antimony trichloride (SbCl$_{3}$) in R$\bar{3}$
functional: PBE+D3(BJ)
remark: without LO-TO splitting
top optical phonon: 324 cm⁻¹

MoOS in P4/nmm, keeping the ZrOS lattice
functional: DFT-LDA
density of states within about 0.2 eV of the Fermi level: 1.161 states/eV per atom

HfSi4CGe4 in R3m
functional: r2SCAN meta-GGA
density of states within about 0.2 eV of the Fermi level: 0.432 states/eV per atom

quartz (silica) in P3$_{1}$21
functional: SevenNet-l3i5 (machine-learned potential)
volume: 13 Å³ per atom
lab value: volume = 12.56 Å³/atom (diffraction)

Pb2F2ClBr in P4mm, -3% uniaxial strain along [100]
functional: optB86b-vdW
remark: doubtful
hole mass (harmonic mean over directions): 1.522 m_e

ordered WSe$_{1.5}$Te$_{0.5}$ in Pmn2$_{1}$
functional: DFT-LDA
remark: doubtful: it includes the strain energy of another functional's geometry
energy of formation: -0.4 eV per atom

wurtzite magnesium oxide in P6$_{3}$mc, keeping the ZnO lattice
functional: r2SCAN meta-GGA
theoretical band gap: 4.4 eV
lab value: unstrained MgO (Fm-3m): band gap = 7.67 eV (ground-state structure, not zinc-blende)

trigonal ordered GaTe0.25Se0.25S0.5 in P3m1, no. 156
functional: PBE+D3(BJ)
remark: without LO-TO splitting
top optical phonon: 334 cm⁻¹

indium bismuthide (InBi) in Fm$\bar{3}$m
functional: PET-OMat-S (machine-learned potential)
remark: without LO-TO splitting
top optical phonon: 80 cm⁻¹

2H-silver gallium oxide, (0001) plane strained biaxially by -1.2%
functional: PET-MAD-S 1.6+D3(BJ) (machine-learned potential)
volume: 12 Å³ per atom
lab value: unstrained AgGaO2 (Pna21): volume = 13.59 Å³/atom (293 K, diffraction)

titanium dibromide (TiBr$_{2}$), 2D sheet, keeping the ZrBr$_{2}$ lattice
functional: DFT (PBEsol)
ionization potential: 4.3 eV

CuLi$_{2}$Sb in F$\bar{4}$3m
functional: DFT (PBEsol)
lattice constant a: 6.254 Å
density: 5.408 g/cm³
mean distance to the nearest neighbour: 2.708 Å
shortest distance from Li to its first shell of neighbours: 2.708 Å
longest distance from Li to its first shell of neighbours: 2.708 Å

OsMoTa$_{2}$ in Fm$\bar{3}$m
functional: SevenNet-l3i5 (machine-learned potential)
remark: without LO-TO splitting
top optical phonon: 146 cm⁻¹

MoSSe in P$\bar{6}$m2, +1% uniaxial strain parallel to [0001]
functional: PBE+D3(BJ)
lattice constant a: 3.208 Å
lattice constant c: 12.51 Å
density: 6.165 g/cm³
mean distance to the nearest neighbour: 2.464 Å
shortest distance from S to its first shell of neighbours: 2.414 Å
longest distance from S to its first shell of neighbours: 2.414 Å

NbSnSr$_{2}$O$_{6}$ in P4/mmm
functional: SevenNet-0 (machine-learned potential)
lowest optical phonon at the zone centre (negative if imaginary): 36.72 cm⁻¹

NbTi$_{2}$N$_{3}$ in I4/mmm
functional: r2SCAN meta-GGA
lattice constant a: 3.047 Å
lattice constant c: 12.89 Å
density: 6.401 g/cm³
mean distance to the nearest neighbour: 2.110 Å
shortest distance from Nb to its first shell of neighbours: 2.155 Å
longest distance from Nb to its first shell of neighbours: 2.184 Å

LaTe in Fm-3m, on the lattice of LaSe
functional: DFT (PBEsol)
mean distance to the nearest neighbour: 3.011 Å
mean distance from the Te site to its 6 nearest neighbours: 3.011 Å

GaIn$_{4}$P$_{3}$As$_{2}$ in R3m
functional: DFT (PBEsol)
volume: 25 Å³ per atom

LiCuIn2Se4 in I-4, -1.5% biaxial strain in the (001) plane
functional: PET-OMat-S (machine-learned potential)
volume: 26 Å³ per atom

AgLi$_{2}$Sb in Cmcm, (001) plane strained biaxially by +2.4%
functional: DFT (PBE)
remark: without LO-TO splitting
top optical phonon: 320 cm⁻¹

AgRu in Cmmm
functional: AM05
remark: doubtful
net moment: 0.0 μB per atom

Cu$_{3}$Ba$_{2}$O$_{4}$Cl$_{2}$ in I4/mmm
functional: DFT-LDA
volume: 18 Å³ per atom
lab value: volume = 19.10 Å³/atom (diffraction)

WMoN in Imma
functional: DFT-LDA
density of states within about 0.2 eV of the Fermi level: 0.505 states/eV per atom

ordered MoSe$_{0.5}$S$_{1.5}$, 2D sheet, uniaxial strain ε$_{xx}$ = +1.6%, x ∥ shortest lattice vector
functional: DFT (PBE)
electron affinity: 4.0 eV

gallium nitride (GaN) in P6$_{3}$/mmc
functional: GFN1-xTB (tight binding)
volume: 11 Å³ per atom
lab value: GaN (P63mc): volume = 11.52 Å³/atom (diffraction)

zinc blende Si$_{0.5}$Ge$_{0.5}$ in F$\bar{4}$3m
functional: GFN1-xTB (tight binding)
shear modulus (Hill average): 38.81 GPa
Young's modulus (Hill average): 99.55 GPa
energy relative to the Cm structure: 15.74 meV/atom

ordered ZrSe$_{1.5}$S$_{0.5}$, 2D sheet, +1.5% in-plane biaxial strain
functional: DFT (PBEsol)
remark: doubtful
electron affinity: 5.2 eV

magnesium hafnate (MgHfO$_{3}$) in R3m
functional: GW (G0W0@PBE)
theoretical band gap: 3.2 eV

ReWS$_{6}$ in P4/m
functional: r2SCAN+rVV10
volume: 20 Å³ per atom

MoW$_{2}$O$_{9}$ in P4/mmm
functional: MACE-MPA-0 (machine-learned potential)
volume: 14 Å³ per atom

VFe2Si in Fm-3m, on the lattice of MnFe2Si
functional: DFT (PBEsol)
mean distance to the nearest neighbour: 2.391 Å
mean distance from the V site to its 8 nearest neighbours: 2.391 Å

Mg2SiSe6S, sheet, +1.5% biaxial strain in its plane
functional: HSE06 hybrid DFT
remark: doubtful: the cells may differ in a second way, such as a distortion that only some of them made, so their differences needn't come from the stated change
theoretical band gap: 1.8 eV